formula & symmetry & experiment & theory & remark & E_form [eV/atom] \\
\hline
RhPt2Te6 & C2/m, No. 12 & - & LDA & doubtful: it includes the strain energy of another functional's geometry & -0.42 \\
LiTaO3 & Pnma, No. 62 & LiTaO3 (rhombohedral, R3c): formation enthalpy = -2.935 eV/atom (powder, 298 K, oxide melt solution calorimetry with thermochemical cycle) & MACE-MPA-0 (machine-learned potential) & - & -2.77 \\
OsCoNiSi6 & P3m1 & - & MACE-MPA-0 (machine-learned potential) & - & -0.35 \\
Sb2AlP2As & I-4m2, No. 119 & - & r2SCAN & doubtful: it includes the strain energy of another functional's geometry & 0.06 \\
CoIr3Ni2Si3 & P3m1, No. 156 & - & PBE & - & -0.12 \\
In2Ga2PAs3 & R3m & - & r2SCAN & doubtful: it includes the strain energy of another functional's geometry & -0.39 \\
Sc3NO3 & R-3m & - & MACE-MPA-0 (machine-learned potential) & - & -3.08 \\
Nb2WMoS8 & Pmm2 & - & optB88-vdW & doubtful: it includes the strain energy of another functional's geometry & -1.12 \\
Pb2SnTi3O9 & P4/mmm, No. 123 & - & PW91 & doubtful: it includes the strain energy of another functional's geometry & -2.34 \\
SnSi3C2Ge2 & P3m1, No. 156 & - & rev-vdW-DF2 & - & 0.17 \\
SnSi3Ge4 & P-43m, No. 215 & - & LDA & - & 0.05 \\
Zr2Nb3CN4 & Immm & - & optB88-vdW & doubtful: it includes the strain energy of another functional's geometry & -1.29 \\